## CdSbAs (I212121), temperature: 600, bands: hse06, carriers: electrons, doping: 19
strained cells' stresses (r2SCAN+rVV10) results
longitudinal modulus, as AMSET was given it: 67 GPa

## Na6LiSc14As7S14 (R-3)
r²SCAN results
magnetic moment: 0.00 μB per atom

## HgZnO2 (R-3m)
HSE06 results
calculated least direct gap: 2.32 eV

## La3AlTiS7 (P63)
HSE06 results
calculated least direct gap: 1.29 eV
calculated band gap with spin-orbit coupling: 1.24 eV

## Al2SiCN2 (Cmc2_1, orthorhombic)
r²SCAN results
magnetic moment: 0.00 μB per atom

## Mg4HfN4 (I-4, tetragonal)
r²SCAN results
density-of-states mass of the electrons: 0.42 mₑ
density-of-states mass of the holes: 15.36 mₑ
electrons' least distance to the next band, among the states near their edge: 3.06 eV
electron mass in the lightest direction: 0.41 mₑ
electron mass in the heaviest direction: 0.43 mₑ
distance from the electrons' edge to the other spin's: 0.00 eV

## LiCaN (Pca2_1, orthorhombic), temperature: 300
Boltzmann equation in PET-MAD, on a structure that the potential relaxed and DFT didn't results
share of the lattice thermal conductivity that is tunnelling between modes at 300 K by the Boltzmann equation in a learned potential: 27.51 %
share of the heat-carrying phonons' scattering that is by four-phonon collisions at 300 K by the Boltzmann equation in a learned potential: 8.0 %
free path beyond which half of the heat is carried at 300 K by the Boltzmann equation in a learned potential: 15.4 nm
lattice thermal conductivity along a at 300 K by the Boltzmann equation in a learned potential: 2.70 W/(m K)
lattice thermal conductivity along b at 300 K by the Boltzmann equation in a learned potential: 3.08 W/(m K)
lattice thermal conductivity along c at 300 K by the Boltzmann equation in a learned potential: 2.17 W/(m K)

## ordered Ti5Ge2.5Si0.5 (I422, tetragonal)
r²SCAN results
shear modulus: 81 GPa
Young's modulus: 204 GPa

## Y2ZnGaGeAsO2 (R3m, rhombohedral)
r2SCAN+rVV10 results
volume: 17.5 Å³ per atom

## ScHf2ZrOs4 (I4/mmm, tetragonal)
r²SCAN results
density: 15.31 g/cm³
energy above competing phases: 1 meV/atom
cohesive energy: 7.55 eV/atom
states at Fermi level: 0.22 per eV per atom

## vanadium(V) oxide (Pmmn, orthorhombic)
G₀W₀@r2SCAN results
complexity factor of the electrons by G0W0: 1.5
electron mass by G0W0, in the lightest direction: 2.62 mₑ
assured complexity factor of the electrons by G0W0: 1.4
assured density-of-states mass of the electrons by G0W0: 4.11 mₑ

## Ruddlesden-Popper Ba2ZrO4 (I4/mmm, tetragonal)
r2SCAN+rVV10 results
formation energy: -3.45 eV per atom

## La3CI6 (P-1, triclinic), temperature: 300
Boltzmann equation in r2SCAN results
mean lattice thermal conductivity in r2SCAN at 300 K: 0.34 W/(m K)
lattice thermal conductivity in its worst direction at 300 K by the Boltzmann equation in r2SCAN: 0.25 W/(m K)
ratio of the best direction's lattice thermal conductivity to the worst's at 300 K by the Boltzmann equation in r2SCAN: 1.72
mean width of the phonons, as a share of their frequency, at 300 K by the Boltzmann equation in r2SCAN: 3.42 %
share of the lattice thermal conductivity that is tunnelling between modes at 300 K by the Boltzmann equation in r2SCAN: 21.62 %

## Ca3YB8O15N (P6_3, hexagonal)
r²SCAN results
formation energy: -2.78 eV per atom

## CuHg3O4 (C2/c, monoclinic)
r2SCAN+U results
calculated band gap: 0.55 eV

## CsIn(SeO3)Br2 (P-1, triclinic)
HSE06 results
magnetic moment: 0.00 μB per atom

## Sr2C12HF (P3m1, trigonal)
r²SCAN results
calculated band gap: 0.00 eV

## Ba2PbInO6 (Fm-3m, cubic)
r2SCAN+rVV10, from the Fermi surface results
mean plasma frequency: 2.26 eV

## Ni3InGaGe (P-6m2, hexagonal)
r²SCAN results
formation energy: -0.32 eV per atom

## Li2BaGaAlO2N2 (P2/m, monoclinic)
LDA results
shear modulus: 72 GPa
Young's modulus: 179 GPa

## indium oxyhydroxide (Pmn2_1, orthorhombic)
r2SCAN+rVV10 results
calculated band gap: 2.58 eV
experiment: optical gap 3.7 eV (at an unstated temperature, by diffuse reflectance, on a powder)

## Co3Al2Ge (P-3m1)
r2SCAN+rVV10 results
magnetic moment: 0.28 μB per atom

## AlTi4N5 (P3m1)
r²SCAN results
shear modulus: 175 GPa
Young's modulus: 433 GPa

## LiLuO2 (I41/amd)
HSE06 results
formation energy: -3.02 eV per atom